{"formula": "ordered LiTa₀.₅Nb₀.₅O₂", "sg": "P-3m1, trigonal", "case": "2/2 SL", "xc": "DFT (r2SCAN)", "crystallographic density Dx [g/cm3]": 7.686, "average nearest-neighbour interatomic distance [Å]": 2.114, "unit-cell parameter a [Å]": 2.898, "length of lattice vector c [Å]": 20.89, "Nb–neighbour distance averaged over the 6 closest atoms [Å]": 2.134, "Ta–neighbour distance averaged over the 6 closest atoms [Å]": 2.142}
{"formula": "Ga₂AuAgS₄", "sg": "P222₁, orthorhombic", "case": "2/2 SL", "xc": "DFT (r2SCAN)", "formation energy [eV atom⁻¹]": -0.55}
{"formula": "Ti2Ru3Sb2", "sg": "R3m", "xc": "MVS", "calculated Eg [eV]": 0.41}
{"formula": "NiFeGe₂", "sg": "P6/mmm, hexagonal", "case": "2/2 SL", "xc": "DFT (PBEsol)", "density of states N(E) averaged over approximately EF ± 0.4 eV [states/eV per atom]": 0.666, "degree of spin polarisation around EF [%]": -34.43, "maximum spin magnetic moment on a single atom [μ_B]": 1.340}
{"formula": "HgGeBi₂", "sg": "I-42d, tetragonal", "xc": "BLYP", "density of states N(E) averaged over approximately EF ± 0.4 eV [states/eV per atom]": 0.241}
{"formula": "InAuAgBa₂", "sg": "Pmmn, orthorhombic", "case": "2/2 SL", "xc": "DFT (PBEsol)", "density of states N(E) averaged over approximately EF ± 0.4 eV [states/eV per atom]": 0.617}
{"formula": "ordered TiIrSi₀.₅Ge₀.₅", "sg": "P-6m2, hexagonal", "xc": "MS-PBEl", "formation energy [eV atom⁻¹]": -0.82}
{"formula": "c-titanium disulfide", "xc": "BLYP", "atomic volume [Å3/atom]": 21.3, "experimental value": "TiS2 (C2/m): volume 39.12 Å³/atom (diffraction)"}
{"formula": "PtTi₃", "sg": "Pm-3m, cubic", "xc": "vdW-DF-cx", "remark": "doubtful: it includes the strain energy of another functional's geometry", "formation energy [eV atom⁻¹]": -0.50}
{"formula": "InAlAg₂La", "sg": "I4mm, tetragonal", "case": "1/1 SL", "xc": "LAK", "density of states N(E) averaged over approximately EF ± 0.4 eV [states/eV per atom]": 0.549}
{"formula": "GaZr₂C", "sg": "R3m, rhombohedral", "xc": "SevenNet-0 (machine-learned potential)", "atomic volume [Å3/atom]": 17.4}
{"formula": "LaRuGe", "sg": "P4/nmm", "xc": "DFT-LDA", "remark": "doubtful: it includes the strain energy of another functional's geometry", "formation energy [eV atom⁻¹]": -0.67}
{"formula": "MgZnSe2", "sg": "Cmmm", "case": "1 + 1 superlattice", "xc": "MACE-MPA-0+D3(BJ) (machine-learned potential)", "atomic volume [Å3/atom]": 25.6}
{"formula": "PtPd₂Yb", "sg": "P4/mmm, tetragonal", "xc": "MACE-MPA-0 (machine-learned potential)", "formation energy [eV atom⁻¹]": -0.72}
{"formula": "ordered Mo₁.₅W₁.₅Si", "sg": "R32, rhombohedral", "case": "1/1 SL", "xc": "hybrid DFT (HSE06)", "atomic volume [Å3/atom]": 14.6}
{"formula": "LaZnAlGaGe", "sg": "P4mm", "case": "1 + 1 superlattice", "xc": "MS1", "density of states N(E) averaged over approximately EF ± 0.4 eV [states/eV per atom]": 0.428}
{"formula": "L21 GaMnCo₂", "xc": "DFT (PBEsol)", "unit-cell parameter a [Å]": 5.633, "crystallographic density Dx [g/cm3]": 9.014, "average nearest-neighbour interatomic distance [Å]": 2.439, "Ga–neighbour distance averaged over the 8 closest atoms [Å]": 2.439, "experimental value": "a = 5.77 Å (L21, 298 K)"}
{"formula": "BiInAg₄", "sg": "F-43m, cubic", "xc": "r2SCAN+D3(BJ)-ATM", "calculated Eg [eV]": 0.00}
{"formula": "gamma′-Co₃Nb", "xc": "PBEsol+DMFT", "largest lasting magnetic moment of any d shell in the paramagnetic regime [μ_B]": 0.225, "highest instantaneous on-site magnetic moment of the d electrons [μ_B]": 1.728, "mass enhancement m*/m": 1.502}
{"formula": "In₄AuRh", "sg": "P4/mmm, tetragonal", "xc": "r2SCAN-L", "atomic volume [Å3/atom]": 22.8}
{"formula": "Al₂YLaO₆", "sg": "P4/mmm, tetragonal", "case": "1/1 SL", "xc": "WC", "strong-absorption onset (α = 10 μm⁻¹) [eV]": 4.593, "optical reflectivity at a wavelength of 589 nm [%]": 15.10, "n(589 nm)": 2.271, "extinction coefficient at 589 nm": 0.000, "n(193 nm)": 2.719, "extinction coefficient at 193 nm": 1.047}
{"formula": "PbSrBr", "sg": "R-3m, rhombohedral", "xc": "AM05", "remark": "doubtful: it includes the strain energy of another functional's geometry", "formation energy [eV atom⁻¹]": -1.21}
{"formula": "NiPt2Zn", "sg": "P4/mmm", "xc": "rSCAN", "remark": "doubtful: it includes the strain energy of another functional's geometry", "formation energy [eV atom⁻¹]": -0.34}
{"formula": "MgZrO3", "sg": "R3c", "xc": "DFT (PBEsol)", "remark": "doubtful", "hole eff. mass (directional harmonic avg.) [m₀]": 3.148}